Computed values

Task: estimate the DFT (PBEsol) result for CdHgSTe (R3m) (under 1.5 GPa) (remark: without LO-TO splitting).
Answer: top optical phonon 267 cm-1

Q: What does GFN1-xTB (tight binding) give for W4S7Se (P3m1) (-0.5% biaxial strain in the (0001) plane)?
A: The hole mass (harmonic mean over directions) is 0.784 m_e, the energy relative to the unstrained cell is 0.634 meV/atom and the mean in-plane stress, positive in tension is -1.179 GPa.

Task: estimate the PET-OMat-S (machine-learned potential) result for InAl2PAs2 (Imm2).
Answer: volume 24 Å³/atom

Q: What does HSEsol give for InScO₃ (R32)?
A: The calculated band gap is 4.4 eV.

Task: estimate the DFT (PBEsol) result for GaAl₂N₃ (Immm) (+1.6% axial strain in the [100] direction) (remark: doubtful).
Answer: mean electron mass 0.37 m_e

Task: estimate the DFT (PBEsol) result for IrNi₃Si₄ (R3).
Answer: density of states within about 0.2 eV of the Fermi level 0.267 states/eV per atom

Q: What does r2SCAN meta-GGA give for Hf₂MoCN₂ (P3̄m1)?
A: The volume is 11 Å³/atom.

Task: estimate the PET-OMAD-S+D3(BJ) (machine-learned potential) result for a freestanding sheet of PdPtSe₂S₂ (uniaxial Δa/a0 = +2.25% at fixed transverse dimensions, with a the shortest lattice vector).
Answer: energy relative to the unstrained cell 4.651 meV/atom and uniaxial stress, positive in tension 1.285 N/m

Task: estimate the PET-OMat-S (machine-learned potential) result for Hf₃Mo₂Ga₃ (P6₃/mcm).
Answer: lowest optical phonon at the zone centre (negative if imaginary) 60.87 cm⁻¹

Q: What does CHGNet 0.3.0 (machine-learned potential) give for cubic perovskite CsSrBr₃?
A: The volume is 44 Å³/atom.

Task: estimate the DFT (PBEsol) result for Ga₄N₃P (Amm2).
Answer: volume 13 Å³/atom

Q: What does DFT (PBEsol) give for Cu2GaAlO4 (Pnnm) (-1.5% biaxial strain in the (001) plane)?
A: The mean electron mass is 0.59 m_e.

Q: What does r2SCAN meta-GGA give for Mg₄ZrSnO₈ (P2/m) ((001) biaxial strain, ε∥ = +4.5%, ε⊥ = 0)?
A: The hole mass (harmonic mean over directions) is 2.153 m_e, the energy relative to the unstrained cell is 42.04 meV/atom and the mean in-plane stress, positive in tension is 11.83 GPa.

Q: What does rigid-ion Morse (force field) give for SnSi3O8 (Cmmm) (Cmm2 order)?
A: The volume is 9 Å³/atom.

Task: estimate the DFT (PBEsol) result for InGa₂N₃ (P3m1).
Answer: elastic constant C33 345.9 GPa, elastic constant C44 65.87 GPa, Poisson's ratio (Hill average) 0.291, Vickers hardness (empirical estimate) 11.97 GPa, longitudinal speed of sound in a polycrystal 6.458 km/s and transverse speed of sound in a polycrystal 3.505 km/s

Task: estimate the PW91 result for WMo (Cmmm) (+1.5% biaxial strain in the (010) plane, other dimensions held) (remark: doubtful).
Answer: energy relative to the unstrained cell 13.68 meV/atom

Task: estimate the DFT (PBEsol) result for Pb2FeTaO6 (Pmm2) (remark: not the ground state; doubtful: it includes the strain energy of another functional's geometry).
Answer: energy of formation -1.8 eV/atom

Q: What does DFT (PBEsol) give for a sheet of Sc2BiSbSe4Te2 (+1% biaxial strain in its plane) (remark: doubtful)?
A: The electron affinity is 3.5 eV.

Task: estimate the DFT (PBE) result for delta-AuSn (P63/mmc) (+4.5% shear strain between [0001] and [11-20]) (remark: doubtful: the differences between the cells may be largely numerical noise or rounding).
Answer: lowest optical phonon at the zone centre (negative if imaginary) 53.67 cm⁻¹

Task: estimate the CHGNet 0.3.0 (machine-learned potential) result for CaTa₂O₆ (P4₂/mnm) ((100) biaxial strain, ε = +1.6%).
Answer: energy relative to the unstrained cell 4.167 meV/atom and mean in-plane stress, positive in tension 3.279 GPa

Task: estimate the DFT (PBE) result for Pb4As (I4/mmm).
Answer: density of states within about 0.2 eV of the Fermi level 0.496 states/eV per atom

Experimentally, ZnSiO3 (amorphous) has a density of 3.86 g/cm³ (glass).
Q: What does r2SCAN meta-GGA give for ZnSiO₃ (Imm2) (relaxed from the Cm phase)?
A: The density is 5.399 g/cm³, the mean distance to the nearest neighbour is 1.827 Å, the lattice constant a is 2.743 Å, the lattice constant b is 10.85 Å, the lattice constant c is 5.851 Å and the shortest distance from Zn to another atom is 1.983 Å.

Q: What does DFT (PBEsol) give for Li₂SbNbO₆ (R3̄)?
A: The elastic Debye temperature is 664.0 K.

Measurements on GaAlO3 (alloy, R-3c) find a band gap of 6.45 eV (film, XPS energy-loss onset).
Q: What does WC give for GaAlO₃ (R3c)?
A: The calculated smallest direct gap is 4.016 eV.